Simulation summary

crystal  symmetry  case  theory  remark  calculated band gap [eV]  expt.
rhombohedral NbPdS2  R-3m, no. 166  -  AM05  -  0.00  -
rhombohedral SrMgS2O8  R-3, no. 148  on the lattice of BaMgS2O8  evGW0@r²SCAN  -  9.16  -
tetragonal Ba3Ti2S7  I4/mmm, no. 139  at 2 GPa  r2SCAN  doubtful: so small a gap may close between the k-points  0.07  -
orthorhombic ordered Rb0.5K0.5AuS  Amm2, no. 38  -  RS-DDH  -  3.55  -
rhombohedral Mn2YBiO6  R3, no. 146  -  r²SCAN+rVV10  -  0.00  -
chalcopyrite zinc germanium arsenide  I-42d, no. 122  -  r2SCAN  -  0.58  band gap 1.15 eV
tetragonal BaAuSi3  I4mm, no. 107  -  HSE06  -  0.00  -
monoclinic Mg3Zn3S2Te2Se2  Cm, no. 8  -  r²SCAN+D3(BJ)+SOC  -  1.47  -
K3Sc3Se2STe3  Cm  +1.6% uniaxial strain along [100], other dimensions held  TASK  -  1.75  -
rhombohedral Pt3C  R-3c, no. 167  -  HSE06  -  0.00  -
triclinic SbPO2F6  P-1, no. 2  -  HSE06+D3(BJ)  -  7.07  -
rhombohedral ordered Ga0.5Al0.5As0.5Sb0.5  R3m, no. 160  -1% biaxial strain in the (0001) plane  N12-SX  -  0.28  -